DFT results

[LAK] monoclinic In5NP4 (Cm, No. 8), neutral P vacancy defect (VP) (site 3 of 4), 30-atom cell (remark: doubtful: the moment doesn't fit the electron count, so bands are partly filled on this k-mesh): net spin moment of the cell = 0.556 μB, largest spin moment on one atom = 0.084 μB
[DFT-r2SCAN] MgAu8Ga2 (P-1), neutral Ga vacancy, 33-atom cell: density of states within about 0.4 eV of the Fermi level = 0.248 states/eV per atom
[DFT-PBEsol] CsKO (C2/m), (001) surface, 6.8 Å film: electron affinity = 1.33 eV
[DFT-HSE06] monoclinic ordered GeS0.5Te0.5 (P2_1/m, No. 11), (010) surface, 6.0 Å film: ionization potential = 5.23 eV
[DFT-r2SCAN] cubic Y6In2CO (Fm-3m, No. 225), neutral In vacancy defect (VIn), 30-atom cell: mean outward shift of the defect site's first shell of neighbours = 0.024 Å, largest shift of a host atom = 0.037 Å
[DFT-HSE06] K2TiO3 (Cmcm), Zr substituting for Ti, 1 in 6: lattice constant a = 10.16 Å, lattice constant b = 6.986 Å, lattice constant c = 5.523 Å, mean distance from the doped site to its 5 nearest neighbours = 2.031 Å, change in volume per atom = 2.302 %
[DFT-r2SCAN] hexagonal lanthanum lutetium oxide (P6_3/mmc, No. 194), neutral O vacancy defect (VO) (4-fold site), 30-atom cell, from the pure elements: formation energy = 7.05 eV
[DFT-PBEsol] monoclinic ZrO2 (P21/c), Ag substituting for Zr, 1 in 8: net spin moment of the cell = 1 μB, largest spin moment on one atom = 0.298 μB
[PET-MAD-S 1.6 (machine-learned potential)] orthorhombic InAl4Te7 (Pmn2_1, No. 31), substitutional Pb impurity at the Al site (PbAl) (site 2 of 2), 1 in 16: substitution energy = 0.21 eV
[mBEEF] tetragonal Mg3HfAu4 (P4/mmm, No. 123), substitutional Li impurity at the Mg site (LiMg) (site 1 of 2), 1 in 12: density of states within about 0.4 eV of the Fermi level = 0.442 states/eV per atom
[DFT-HSE06] rhombohedral Al4Zr2C5 (R-3m, No. 166), substitutional Cl impurity at the C site (ClC) (next to 3 Al and 3 Zr), 1 in 20: density of states within about 0.4 eV of the Fermi level = 0.083 states/eV per atom
[DFT-HSE06] monoclinic calcium orthosilicate (C2/c, No. 15): volume = 13.6 Å³/atom [experimental value: Ca2SiO4 (P21/c): volume 12.32 Å³/atom (diffraction)]
[PET-MAD-S 1.6 (machine-learned potential)] orthorhombic TaTi3Nb10Pd2 (Pmmm, No. 47): bulk modulus = 139 GPa
[DFT-r2SCAN] monoclinic W3VS7Se (Pm, No. 6), neutral S vacancy defect (Va_S) (site 2 of 7), 24-atom cell, from the pure elements (remark: doubtful: it includes the strain energy of another functional's geometry): formation energy = 3.24 eV
[PET-OMat-S (machine-learned potential)] NaLiCaBr4 (Cm): volume = 30.6 Å³/atom
[HSEsol+SOC] tetragonal Y2ZrP3 (I4/mmm, No. 139), (100) surface, 9.7 Å film: computed band gap = 0.00 eV